Within MGGAC, HfSn3S3Se5 (P3m1) (+0.5% uniaxial strain along [11-20]) is found to have a calculated energy band gap of 1.27 eV. Mn$_2$FeGa (P4/mmm, No. 123) was studied in DFT-HSE06 (remark: doubtful: it relaxed to a cell whose proportions differ from the given one's by over 8%), where its bulk modulus equals 87 GPa. MgRuIrAl (F$\bar{4}$3m, No. 216) was studied in DFT-PBEsol, where its elastic stiffness coefficient c$_{44}$ equals 117.1 GPa, its Drude plasma energy ħω_p averaged over directions equals 7.298 eV, its orientationally averaged ρλ figure of merit equals 5.841 10⁻¹⁶ Ω m², its ν (Hill average) equals 0.291, its polycrystalline longitudinal elastic wave velocity v$_l$ equals 5.497 km/s and its transverse sound velocity v$_t$ of the polycrystalline aggregate equals 2.982 km/s. Within DFT-HSE06, Cd5Se3Te2 (Imm2) is found to have an atomic volume of 31.4 Å3/atom. TiPdCuAu (I$\bar{4}$m2, No. 119) was studied in revTPSS, where its magnetization M equals 0.13 μB per atom. cubic pyrochlore Ca$_2$Ta$_2$O$_7$ (uniaxially strained by -4.5% along [111]) was studied in DFT-HSE06, where its atomic volume equals 12.6 Å3/atom. As measured, unstrained Ca2Ta2O7 (Fd-3m) has a volume of 12.67 Å³/atom (diffraction). Te$_4$As$_3$PI$_4$ (P3m1, No. 156) (uniaxially strained by +1.6% along [1$\bar{1}$00]) was studied in rVV10, where its calculated energy band gap equals 0.79 eV. KYSTe (R3m, No. 160) was studied in LAK, where its atomic volume equals 31.1 Å3/atom. Cs$_3$Br$_2$I (P$\bar{3}$m1, No. 164) was studied in DFT-PBEsol, where its elastic stiffness coefficient c$_{13}$ equals 9.84 GPa, its elastic stiffness coefficient c$_{33}$ equals 15.38 GPa, its elastic stiffness coefficient c$_{44}$ equals 9.19 GPa, its ν (Hill average) equals 0.303, its polycrystalline longitudinal elastic wave velocity v$_l$ equals 2.207 km/s and its transverse sound velocity v$_t$ of the polycrystalline aggregate equals 1.172 km/s. Within DFT-r2SCAN, MnAlSn (Pnma, No. 62) (+0.8% isotropic strain within the (001) plane) is found to have an atomic volume of 15.4 Å3/atom. Cd$_2$Zn$_4$SeS$_5$ (P1, No. 1) (uniaxially strained by +3% along [001]) was studied in DFT-r2SCAN, where its atomic volume equals 22.1 Å3/atom. VTiCN (R3m, No. 160) (at a pressure of 5 GPa) was studied in PBEsol+DMFT, where its maximum long-time d-shell magnetic moment in the paramagnetic phase equals 0.181 Bohr magnetons, its highest instantaneous on-site magnetic moment of the d electrons equals 1.750 Bohr magnetons and its quasiparticle mass enhancement factor m*/m$_b$ equals 1.249. SrRuRhSi$_2$ (I$\bar{4}$m2, No. 119) was studied in MS-PBEl, where its density of states N(E) averaged over approximately E$_F$ ± 0.2 eV equals 0.442 states/eV per atom. Within DFT-PBEsol, Lu$_3$InN (Pm$\bar{3}$m, No. 221) (cell parameters taken from Sc$_3$InN) is found to have an electron-phonon coupling parameter of 0.199 and a mean free path l$_e$ of conduction electrons at 300 K of 12.64 nm. TaSiP (P4/nmm) was studied in r2SCAN+SOC, where its atomic volume equals 15.1 Å3/atom. Al$_3$In$_2$NAs$_4$ (Imm2, No. 44) was studied in MACE-MPA-0 (machine-learned potential), where its E$_f$ equals -0.30 eV/atom. Within DFT (LDA), ScLaYAg (P4mm, No. 99) is found to have a density of states N(E) averaged over approximately E$_F$ ± 0.2 eV of 1.362 states/eV per atom. Cu$_2$CdSiS$_4$ (I$\bar{4}$2m, No. 121) was studied in DFT-HSE06, where its atomic volume equals 19.4 Å3/atom. Measurements on Cu2CdSiS4 (Pmn21) find a volume of 19.24 Å³/atom (diffraction). RbPtO$_6$Cl (P312, No. 149) (uniaxial [0001] strain of +1%, laterally clamped) was studied in DFT-r2SCAN, where its ΔE vs. the undeformed cell equals 0.312 meV atom⁻¹ and its uniaxial stress σ (positive in tension) equals 0.664 GPa. Within DFT-PBEsol, Na$_2$CdCl$_2$Br$_2$ (I4/mmm, No. 139) is found to have a lowest optical-branch frequency at the BZ center (negative for an imaginary mode) of -78.09 cm^-1, a direction-averaged optical dielectric constant of 3.189, a n$_∞$ (orientational average) of 1.786 and a linear birefringence (e-ray index minus o-ray index) of 0.011. Within rigid-ion Morse (force field), titanite-type CaGe$_2$O$_5$ (C2/c, No. 15) is found to have a lowest optical-branch frequency at the BZ center (negative for an imaginary mode) of 80.40 cm^-1. Mn$_2$B (I4/mcm, No. 140) (+2% (100) biaxial strain, out-of-plane dimension fixed) was studied in DFT-PBEsol (remark: without LO-TO splitting), where its highest optical phonon frequency at Γ equals 601 cm^-1. CaSnTe$_2$ (R$\bar{3}$m, No. 166) was studied in PET-OMat-S (machine-learned potential), where its E$_f$ equals -0.94 eV/atom. Sc$_2$CCl$_2$ (R$\bar{3}$m, No. 166) was studied in HSEsol+SOC, where its calculated energy band gap equals 1.60 eV.